Compound; Space group; System; Functional; Remark; Result; experiment
L10 NiPt; P4/mmm; -; BLYP; -; compression modulus 206 GPa; -
rhombohedral Al2Se2Te; R3m; lattice parameters set to Ga2Se2Te values; r2SCAN+D4; -; average DOS within approximately ±0.2 eV of the Fermi level 0.183 states/eV per atom; -
Cs2RbAsBr6; Fm-3m; +1% biaxial strain in the (001) plane; r2SCAN; -; "reciprocal of the direction-averaged inverse hole effective mass 1.221 m_0; E_strain 0.850 meV/atom; avg. in-plane stress (+ = tension) 0.388 GPa"; -
rhombohedral CoNb6Zn6; R-3m; -; PBE; -; total magnetic moment per atom 0.13 Bohr magnetons per atom; -
rhombohedral BiSbV3; R-3m; (0001) plane strained biaxially by +0.5%; r2SCAN; -; "lattice parameter a 5.643 angstrom; lattice parameter c 19.99 angstrom; mass per unit volume 8.738 g/cm³; ⟨dNN⟩ 2.687 angstrom; shortest Sb–neighbor distance in the first coordination shell 2.752 angstrom; distance from Sb to its farthest first-shell neighbor 2.787 angstrom"; -
ordered Sn0.5Ge0.5S2; -; 2D sheet, lattice parameters set to SnGeSe4 values; HSE06+D3(BJ); -; calculated direct band gap 2.004 eV; -
cubic CuO2; Fd-3m; -; WC; doubtful: the run may have ended in a false, metastable or unconverged electronic or spin state; "average DOS within approximately ±0.4 eV of the Fermi level 1.075 states/eV per atom; maximum site-projected spin moment 0.001 μB"; -
Cd4ZnHgSe2Te4; P3m1; -; PET-OMAD-S (machine-learned potential); -; elastic modulus C44 12.21 GPa; -
orthorhombic GeSi2; Imma; -; PET-OMat-S (machine-learned potential); -; volume per atom 21.4 A^3/atom; -
tetragonal ordered Cd0.2Mg0.8O; I-4m2; under biaxial strain of +1.6% in the (001) plane, other dimensions fixed; PBEsol; -; "E_strain 4.598 meV/atom; avg. in-plane stress (+ = tension) 3.717 GPa"; -
Pa3Sb4; I-43d; +1% uniaxial strain along [110]; r2SCAN; -; "average DOS within approximately ±0.4 eV of the Fermi level 2.254 states/eV per atom; E_strain 0.970 meV/atom; σ (uniaxial, tension positive) 1.073 GPa"; -
hexagonal Hf5Sc; P-62m; -; LDA; doubtful: it includes the strain energy of another functional's geometry; heat of formation 0.01 eV/atom; -
C15 TaV2; Fd-3m; (001) plane strained biaxially by +2.4%; PBE; -; calculated E_gap 0.00 eV; unstrained TaV2 (C-15, Fd-3m): band gap 0 eV (a metal, no gap)
monoclinic InN6Sc4Y; Cm; strained +2.4% in shear between [010] and [001]; PBEsol; without LO-TO splitting; maximum zone-center phonon frequency (no LO-TO splitting) 639 cm-1; -
Al3GaAs4; P-43m; -2.25% biaxial strain in the (111) plane; PBE+D3(BJ); -; "E_strain 12.32 meV/atom; avg. in-plane stress (+ = tension) -3.927 GPa"; -
tetragonal LaPdRuSn2; I-4m2; -; PBE; -; calculated E_gap 0.00 eV; -
monoclinic CGe2O6; C2; strained +1.5% in shear between [010] and [100]; PBEsol; -; electron effective mass 0.52 m_0; -
NbAs; I41md; -; PBE; -; compression modulus 162 GPa; bulk modulus 180 GPa (tetragonal, high-pressure XRD)
Ti2GaAl; P4/mmm; +2.25% biaxial strain in the (001) plane; PBE; -; "lattice parameter a 2.890 angstrom; lattice parameter c 7.832 angstrom; mass per unit volume 4.886 g/cm³; ⟨dNN⟩ 2.819 angstrom; shortest Ti–neighbor distance in the first coordination shell 2.808 angstrom; distance from Ti to its farthest first-shell neighbor 2.890 angstrom"; -
SrCo2CO; Fmmm; -; PET-OMat-S (machine-learned potential); doubtful: it relaxed to a cell whose proportions differ from the given one's by over 8%; volume per atom 15.8 A^3/atom; -
tetragonal InO6RbZr2; I-42m; under an applied pressure of 4 GPa; LDA; -; calculated direct band gap 2.055 eV; -
tetragonal CGeSi2; I-42d; -; PBEsol; without LO-TO splitting; maximum zone-center phonon frequency (no LO-TO splitting) 701 cm-1; -
rhombohedral PbSSeSn; R3m; -; PBE; -; volume per atom 27.3 A^3/atom; -
monoclinic AlIn2N4Y; Pm; -; GW (G0W0@PBEsol); -; calculated direct band gap 1.671 eV; -
trigonal Al2GaP3; P3m1; -; PBEsol; -; "lattice parameter a 3.861 angstrom; lattice parameter c 9.457 angstrom; mass per unit volume 2.945 g/cm³; ⟨dNN⟩ 2.363 angstrom"; -
orthorhombic NbO6Zr2; Immm; (001) plane strained biaxially by -0.8%; LAK; -; calculated E_gap 0.00 eV; -
MgCdCuO3; Cmcm; -; PBEsol; -; volume per atom 12.2 A^3/atom; -
tetragonal CN8Si5; I-4; -; vdW-DF-cx; -; calculated E_gap 2.15 eV; -
LaYTi2Se6; Fm-3m; -; r2SCAN; -; calculated E_gap 0.00 eV; -
orthorhombic Al6As4NP; Pmm2; -; PBEsol; doubtful: the result may have an error that comes from the set-up or the analysis; average distance from the Al site to its first coordination shell 2.307 angstrom; -
tetragonal AgCoCu2; P4/mmm; under an applied pressure of 5 GPa; PBEsol; -; calculated E_gap 0.00 eV; -
t-HfO2; -; -; SevenNet-l3i5 (machine-learned potential); -; min. optical phonon freq. at Γ (imag. as negative) 33.39 cm-1; -